{"compound": "wolframite-type FeMoO4", "space_group": "P2/c", "system": "(110) surface, 3.6 Å thick", "method": "HSE06", "valence band maximum below the vacuum level [eV]": 6.7}
{"compound": "Cr2Rh2C", "space_group": "R-3m", "system": "(10-11) surface, 7.0 Å thick", "method": "PBEsol", "work function [eV]": 4.7}
{"compound": "Os5Ru4As6", "space_group": "R3", "method": "r2SCAN", "formation energy from the elements [eV per atom]": 0.2}
{"compound": "Ag4Cu", "space_group": "Pmmm", "system": "(110) surface, 6.8 Å film", "method": "r2SCAN", "remark": "doubtful", "average DOS within approximately ±0.2 eV of the Fermi level [states/eV per atom]": 0.340}
{"compound": "Ga2Al3As4Sb", "space_group": "Imm2", "method": "r2SCAN-L", "harmonic mean of the directional hole effective masses [m₀]": 0.202}
{"compound": "V2CoNiSi2", "space_group": "R-3m", "system": "neutral antisite silicon on the nickel sublattice (Si_Ni), 24-site supercell, all Δμ = 0 relative to the elemental phases", "method": "MACE-MPA-0 (machine-learned potential)", "remark": "doubtful: it relaxed to a cell whose proportions differ from the given one's by over 8%", "defect formation enthalpy ΔH_f [eV]": -0.5}
{"compound": "Ag2In2SSe3", "space_group": "C2", "method": "PET-OMat-S (machine-learned potential)", "cell volume per atom [Å³ per atom]": 28}
{"compound": "Rb2CuF5", "space_group": "P4/mmm", "method": "EV93", "maximum spin magnetic moment on a single atom [Bohr magnetons]": 0.966}
{"compound": "Pb4SnS5", "space_group": "C2/m", "system": "chlorine substitutional on sulfur (ClS) (next to 5 Pb and 1 Sn), on 1 of 15 sublattice sites", "measured": "undoped Pb0.8Sn0.2S (alloy, Pnma): band gap 1.22 eV (295 K, diffuse reflectance)", "method": "HSE06", "calculated largest energy gap near the Fermi level [eV]": 0.619, "calculated E_gap (HOMO-LUMO) [eV]": 0.000}
{"compound": "Ca4YIn5", "space_group": "P4/mmm", "system": "(110) surface, 5.4 Å thick", "method": "PBEsol", "work function [eV]": 3.2}
{"compound": "Ag2CuAl2", "space_group": "R-3m", "system": "neutral antisite aluminum on the silver sublattice (AlAg), 35-site supercell, all Δμ = 0 relative to the elemental phases", "method": "r2SCAN", "defect formation enthalpy ΔH_f [eV]": -0.2}
{"compound": "wurtzite ZnSe", "space_group": "P63mc", "system": "B substituting for Zn, 1 in 18", "method": "r2SCAN", "a-axis lattice constant [Å]": 3.988, "length of lattice vector c [Å]": 6.504, "doped-site bond distance d_avg, averaged over the 4 nearest neighbours [Å]": 2.162, "lattice volume change on a per-atom basis [%]": -1.561}
{"compound": "Ba2CaReO6", "space_group": "Fm-3m", "system": "lanthanum substitutional on barium (LaBa), on 1 of 8 sublattice sites", "method": "r2SCAN", "a-axis lattice constant [Å]": 8.341, "doped-site bond distance d_avg, averaged over the 12 nearest neighbours [Å]": 2.865, "lattice volume change on a per-atom basis [%]": -0.947}
{"compound": "SrPdGa2", "space_group": "R-3m", "method": "r2SCAN", "cell volume per atom [Å³ per atom]": 23}
{"compound": "TlGeVCl6", "space_group": "P312", "system": "neutral vacancy on the chlorine sublattice (v_Cl), 27-atom supercell", "method": "HSE06", "calculated E_gap (HOMO-LUMO) [eV]": 0.385, "net magnetic moment of the simulation cell (spin only) [Bohr magnetons]": 7, "maximum spin magnetic moment on a single atom [Bohr magnetons]": 2.527}
{"compound": "Sn2GeN4", "space_group": "Imma", "method": "r2SCAN", "calculated density [g/cm3]": 7.152, "nearest-neighbor distance averaged over all atoms [Å]": 2.055, "a-axis lattice constant [Å]": 6.194, "lattice parameter b [Å]": 6.256, "length of lattice vector c [Å]": 8.773, "mean separation ⟨d⟩ between germanium and its 4 closest neighbors [Å]": 2.043}
{"compound": "Sr2OBr2", "space_group": "Ibam", "system": "phosphorus substitutional on oxygen (PO), on 1 of 6 sublattice sites", "method": "PBEsol", "remark": "doubtful: differences from other cells or methods may come from unequal k-meshes, smearings or other settings", "maximum spin magnetic moment on a single atom [Bohr magnetons]": 0.609}
{"compound": "magnetite (Fe3O4)", "space_group": "Fd-3m", "system": "silicon substitutional on oxygen (SiO), 12.5% Si doping", "method": "MS1", "average DOS within approximately ±0.4 eV of the Fermi level [states/eV per atom]": 0.453, "spin polarization P close to the Fermi level [%]": -77.09, "net magnetic moment of the simulation cell (spin only) [Bohr magnetons]": 18, "maximum spin magnetic moment on a single atom [Bohr magnetons]": 3.930}
{"compound": "Pb6S5Te", "space_group": "P2/m", "system": "(110) surface, 11.0 Å thick", "method": "r2SCAN", "calculated band gap E_g [eV]": 1.1}
{"compound": "In2SeS", "space_group": "P3m1", "system": "As substituting for Se (site 2 of 3), 1 in 9", "method": "LDA", "remark": "doubtful", "net magnetic moment of the simulation cell (spin only) [Bohr magnetons]": 0.121, "maximum spin magnetic moment on a single atom [Bohr magnetons]": 0.026}
{"compound": "CrRh2", "space_group": "P63/mmc", "method": "MACE-MPA-0 (machine-learned potential)", "formation energy from the elements [eV per atom]": -0.1}
{"compound": "RbMgSb", "space_group": "P4/nmm", "system": "neutral Mg vacancy, 48-atom cell", "method": "r2SCAN", "calculated largest energy gap near the Fermi level [eV]": 1.406, "calculated E_gap (HOMO-LUMO) [eV]": 0.000}
{"compound": "Sr2LaF8", "space_group": "Immm", "system": "(001) surface, 18.2 Å thick", "method": "HSE06", "calculated band gap E_g [eV]": 0.0}
{"compound": "LaHfRh2", "space_group": "P4/mmm", "system": "(110) surface, 9.2 Å thick", "method": "r2SCAN", "specific surface energy [J/m²]": 1.1}
{"compound": "cubic perovskite BaZrO3", "system": "scandium substitutional on barium (ScBa), on 1 of 8 sublattice sites", "method": "r2SCAN", "remark": "doubtful", "energy of substitution [eV]": 2.4}
{"compound": "Hf3IrAl3Si2", "space_group": "P-62m", "system": "(10-10) surface, 5.7 Å thick", "method": "optB88-vdW", "calculated band gap E_g [eV]": 0.0}
{"compound": "Hf3Si2", "space_group": "P4/mbm", "system": "platinum substitutional on silicon (PtSi), on 1 of 12 sublattice sites", "method": "r2SCAN", "energy of substitution [eV]": 0.3}
{"compound": "CaBiO2I", "space_group": "I4mm", "system": "(100) surface, 6.0 Å thick", "method": "HISS+SOC", "electron affinity χ [eV]": 3.4}
{"compound": "CdZnSn2As4", "space_group": "I-4", "method": "LDA", "calculated E_gap (HOMO-LUMO) [eV]": 0.000}
{"compound": "Sr2ZnPBi", "space_group": "P21/m", "method": "HISS+SOC", "calculated minimum vertical band gap [eV]": 0.881, "harmonic mean of the directional hole effective masses [m₀]": 0.150}
{"compound": "LaYGa2", "space_group": "P4/mmm", "system": "tin substitutional on gallium (SnGa), on 1 of 16 sublattice sites", "method": "PBEsol", "average DOS within approximately ±0.4 eV of the Fermi level [states/eV per atom]": 0.543}
{"compound": "Ta3TiC4", "space_group": "I4/mmm", "method": "TM", "remark": "doubtful: it includes the strain energy of another functional's geometry", "formation energy from the elements [eV per atom]": -0.8}